{"formula": "Na2YScSeS3", "sg": "Pm", "xc": "AM05", "enthalpy of formation [eV/atom]": -1.9}
{"formula": "ordered Zr₀.₂₅Ti₀.₇₅Si", "sg": "No. 8", "case": "-2% uniaxial strain along [100]", "xc": "PBEsol", "calculated energy band gap [eV]": 0.0}
{"formula": "In5P4Sb", "sg": "R3m", "xc": "MACE-MPA-0 (machine-learned potential)", "second-order elastic constant C44 [GPa]": 19.61, "polycrystalline Poisson's ratio ν (Hill average)": 0.329, "estimated Vickers hardness (empirical correlation) [GPa]": 3.445, "polycrystalline longitudinal sound velocity [km s⁻¹]": 4.322, "transverse wave speed cT in a polycrystalline solid [km s⁻¹]": 2.181, "θD^el [K]": 238.7}
{"formula": "LaSiAl", "sg": "No. 194", "case": "on the lattice of LaGaAl", "xc": "HSE06", "calculated energy band gap [eV]": 0.0}
{"formula": "CdSrS₂O₈", "sg": "No. 148", "xc": "SevenNet-0 (machine-learned potential)", "second-order elastic constant C44 [GPa]": 27.31, "polycrystalline Poisson's ratio ν (Hill average)": 0.313, "polycrystalline longitudinal sound velocity [km s⁻¹]": 4.556, "transverse wave speed cT in a polycrystalline solid [km s⁻¹]": 2.377, "θD^el [K]": 335.6}
{"formula": "CoZr₂As₄", "sg": "No. 115", "xc": "PBEsol", "enthalpy of formation [eV/atom]": -0.8}
{"formula": "lonsdaleite Si", "case": "+2% biaxial strain in the (11-20) plane", "measured": "unstrained Si (Fd-3m): volume 20.02 Å³/atom (diffraction)", "xc": "CAM-B3LYP", "atomic volume [A^3/atom]": 21}
{"formula": "LiAlSe2O8", "sg": "C2/m", "xc": "r2SCAN", "direction-averaged hole mass mh (harmonic mean) [m_e]": 2.035}
{"formula": "Ru₆WTa", "sg": "No. 123", "xc": "r2SCAN", "bulk resistivity at room temperature [μΩ-cm]": 14}
{"formula": "Cd₂Co₃B₂", "sg": "No. 65", "xc": "r2SCAN", "atomic volume [A^3/atom]": 12}
{"formula": "Cd₃LiRbO₄", "sg": "No. 8", "case": "-0.5% uniaxial strain along [010]", "xc": "PBEsol", "atomic volume [A^3/atom]": 15}
{"formula": "Ga₃RhY₃Si₂", "sg": "No. 189", "xc": "HSEsol", "calculated energy band gap [eV]": 0.0}
{"formula": "L12 TiAl3", "sg": "Pm-3m", "measured": "a = 3.972 Å (metastable L1_2, AuCu3 type, made by splat cooling); TiAl3 (I4/mmm): density 3.36 g/cm³", "xc": "r2SCAN", "D_calc [g/cc]": 3.461, "⟨dNN⟩ [Å]": 2.796, "lattice constant a [Å]": 3.954, "shortest Al–X distance (X any atom) [Å]": 2.796}
{"formula": "ZnCN₂", "sg": "No. 166", "xc": "PET-MAD-S 1.6 (machine-learned potential)", "Hill shear modulus [GPa]": 34.76, "E_Hill [GPa]": 95.00, "second-order elastic constant C11 [GPa]": 150.3, "second-order elastic constant C12 [GPa]": 70.35, "second-order elastic constant C13 [GPa]": 84.82, "second-order elastic constant C33 [GPa]": 381.9}
{"formula": "PdNi₂W₃Ti₆", "sg": "No. 71", "xc": "HSEsol", "atomic volume [A^3/atom]": 14}
{"formula": "SnHgAg₂S₄", "sg": "No. 121", "xc": "r2SCAN", "remark": "without LO-TO splitting", "highest-frequency Γ mode without LO–TO splitting [1/cm]": 335}
{"formula": "NiIr", "sg": "No. 221", "xc": "HSE06", "remark": "doubtful: a missing or small moment may come from starting with too little spin, or none; without LO-TO splitting", "highest-frequency Γ mode without LO–TO splitting [1/cm]": 260}
{"formula": "CaOCl", "sg": "No. 12", "xc": "PBEsol+D3", "Hill shear modulus [GPa]": 16.95, "E_Hill [GPa]": 43.98, "polycrystalline Poisson's ratio ν (Hill average)": 0.297}
{"formula": "PtV₃Hf₂", "sg": "No. 166", "xc": "MS2", "near-Fermi-level density of states (DOS, window half-width ≈ 0.2 eV) [states/eV per atom]": 0.802}
{"formula": "CuPt-ordered In₀.₅Al₀.₅P", "sg": "No. 160", "case": "-3% biaxial strain in the (0001) plane, other dimensions held", "xc": "r2SCAN", "remark": "without LO-TO splitting", "highest-frequency Γ mode without LO–TO splitting [1/cm]": 449}
{"formula": "Al₂ZrSi", "sg": "No. 63", "xc": "AM05", "near-Fermi-level density of states (DOS, window half-width ≈ 0.2 eV) [states/eV per atom]": 0.286}
{"formula": "RaGa2H6", "sg": "R3m", "xc": "HSE06", "remark": "doubtful: it includes the strain energy of another functional's geometry", "enthalpy of formation [eV/atom]": -0.1}
{"formula": "VCu₂NaSe₄", "sg": "No. 111", "case": "on the lattice of AgCu2VSe4", "xc": "HISS+SOC", "calculated energy band gap [eV]": 2.1}
{"formula": "Na₂CsBN₂", "sg": "No. 139", "xc": "PET-OMAD-S (machine-learned potential)", "second-order elastic constant C44 [GPa]": 20.65, "polycrystalline Poisson's ratio ν (Hill average)": 0.280, "polycrystalline longitudinal sound velocity [km s⁻¹]": 4.438, "transverse wave speed cT in a polycrystalline solid [km s⁻¹]": 2.452, "θD^el [K]": 319.9}
{"formula": "Li2TeBr4I2", "sg": "I4/m", "xc": "r2SCAN", "calculated energy band gap [eV]": 0.9}
{"formula": "SnLi₂GeSe₃S", "sg": "No. 8", "case": "+0.8% biaxial strain in the (100) plane", "xc": "r2SCAN", "atomic volume [A^3/atom]": 24}
{"formula": "CdAlLa₂", "sg": "No. 123", "xc": "LDA", "enthalpy of formation [eV/atom]": -0.3}
{"formula": "SnPdRhHf", "sg": "No. 216", "xc": "HSE06", "near-Fermi-level density of states (DOS, window half-width ≈ 0.2 eV) [states/eV per atom]": 0.445, "average Fermi velocity [10⁵ m/s]": 5.239}
{"formula": "ZnNa₂SiTe₄", "sg": "No. 82", "xc": "r2SCAN", "me* [m_e]": 1.31}
{"formula": "ZnRhIrTa", "sg": "No. 119", "case": "+0.75% uniaxial strain along [001]", "xc": "HSE06", "atomic volume [A^3/atom]": 15}
{"formula": "Na2SnSTe2", "sg": "P3m1", "xc": "r2SCAN", "calculated energy band gap [eV]": 0.0}
{"formula": "ZnBa₂O₂Br₂", "sg": "No. 12", "xc": "rVV10", "calculated energy band gap [eV]": 3.5}